Compound, Space group, Case, Method, Remark, Result, observed
cobalt distannide (CoSn2), I4/mcm, +1.2% uniaxial strain along [100], DFT (PBEsol), -, atomic volume 17.9 Å3/atom, unstrained CoSn2 (I4/mcm): volume 18.42 Å³/atom (diffraction)
cinnabar-type cadmium telluride, -, -, HISS, -, atomic volume 31.0 Å3/atom, CdTe (F-43m): volume 34.01 Å³/atom (diffraction)
PtWZr6, I4/mmm, -, DFT-LDA, doubtful: it includes the strain energy of another functional's geometry, formation enthalpy -0.20 eV atom⁻¹, -
TiVNi, I4mm, -, r2SCAN meta-GGA, -, computed E_gap 0.00 eV, -